Calculated properties

With PBEsol+U, we obtain for CsKUBr6 (cesium potassium uranium bromide) (F-43m) (remark: doubtful: it includes the strain energy of another functional's geometry) a formation energy referenced to the Fm-3m phases of Cs2UBr6 and K2UBr6 of 1.301 meV per atom.
Calculations on the (110) surface of Sr4RhAg2 intermetallic (C2/m) (t_film = 4.4 Å) with HSE12 (remark: doubtful: it includes the strain energy of another functional's geometry) yield a specific surface energy of 0.53 J m-2.
With r2SCAN+rVV10, we obtain for a neutral Ni-on-As antisite (Ni_As) in NiBiAsO5 (P-1) (32-atom supercell, elemental reference states) a defect formation enthalpy ΔHf of 4.33 eV.
Calculations on a neutral Pt vacancy (site 1 of 3) in Mg4YPt5 (P4/mmm) (40-atom cell) with LDA yield an electronic density of states near the Fermi level (within about 0.4 eV) of 0.329 states/eV per atom.
With r2SCAN+rVV10, we obtain for La6NO5 (C2/m) a theoretical band gap of 0.00 eV.
With PBEsol, we obtain for the (110) surface of ZnTe (F-43m) (17.1 Å film) a theoretical band gap of 1.56 eV. Measurements on bulk ZnTe (zincblende, F-43m) find a band gap of 2.3 eV.
Calculations on a substitutional B impurity at the Ga site (B_Ga) (next to 4 Sb) in InGa3P2Sb2 (P-4m2) (substituted fraction x = 1/12) with r2SCAN+SOC yield a ΔE_sub of 1.50 eV.
Calculations on the (100) surface of AuAg2 intermetallic (Immm) (t_film = 7.1 Å) with MS0 (remark: doubtful) yield an electronic density of states near the Fermi level (within about 0.2 eV) of 0.401 states/eV per atom.
With HSE06, we obtain for α-Sr2CrO4 a theoretical band gap of 0.00 eV. When Sr2CrO4 (I4/mmm) is measured, the band gap is 0.3 eV (film, in-plane optical conductivity).
Calculations on the (100) surface of Mn3Ga2Al2 intermetallic (C2/m) (t_film = 8.1 Å) with r2SCAN yield an electronic density of states near the Fermi level (within about 0.2 eV) of 0.581 states/eV per atom, a spin polarisation near the Fermi level of -31.72 % and a maximum site-projected spin moment of 3.734 μ_B.
With PET-OMat-S (machine-learned potential), we obtain for a substitutional Zr impurity at the Hf site (Zr_Hf) in HfVMn4 intermetallic (F-43m) (substituted fraction x = 1/4) a ΔE_sub of 0.25 eV.
With HSE06@PBE, we obtain for the (001) surface of powellite (calcium molybdate) (t_film = 5.7 Å) an ionization potential of 8.52 eV.
With rVV10, we obtain for the (0001) surface of MoPd2 intermetallic (R-3m) (t_film = 20.2 Å) a specific surface energy of 1.36 J m-2.
Calculations on Co3AlSi5 (C2/c) with r2SCAN+rVV10 yield an electronic density of states near the Fermi level (within about 0.4 eV) of 0.455 states/eV per atom.
With PBEsol, we obtain for TiVWSi6 (titanium vanadium tungsten silicide) (P2) an electronic density of states near the Fermi level (within about 0.4 eV) of 0.380 states/eV per atom.
With PBEsol, we obtain for the (100) surface of Co2Cu5 intermetallic (Immm) (t_film = 3.7 Å) a work function Φ of 4.58 eV.
Calculations on a neutral In interstitial (In_i) in InGaP2 (indium gallium phosphide) (Cm) (32-atom supercell, elemental reference states) with MACE-MPA-0 (machine-learned potential) yield a defect formation enthalpy ΔHf of 2.71 eV.
Calculations on NiPd2Si4 (nickel palladium silicide) (C2/m) with MACE-MPA-0 (machine-learned potential) yield a bulk elastic modulus of 132 GPa.
With PBEsol, we obtain for the (110) surface of Fe4Co3Pd intermetallic (I4_1/amd) (t_film = 8.1 Å) a net spin moment of 2.12 μ_B/atom.
With rSCAN, we obtain for the (010) surface of MgY2Te4 (magnesium yttrium telluride) (C2/m) (t_film = 10.6 Å) a theoretical minimum direct band gap of 1.682 eV.
Calculations on the (110) surface of NbRu2Fe intermetallic (P4/mmm) (t_film = 11.0 Å) with HSE06 yield a theoretical band gap of 0.00 eV.
With HSE06, we obtain for the (110) surface of LaYCrN4 (lanthanum yttrium chromium nitride) (P2_1/m) (t_film = 7.6 Å) a theoretical band gap of 2.38 eV.
Calculations on Ti2Pt3Zn (C2/m) with r2SCAN yield a separation of the closest pair of atoms of 2.713 Å.
With r2SCAN, we obtain for the (010) surface of SrAu2SnSe4 (strontium gold tin selenide) (I222) (t_film = 7.9 Å) a specific surface energy of 0.32 J m-2.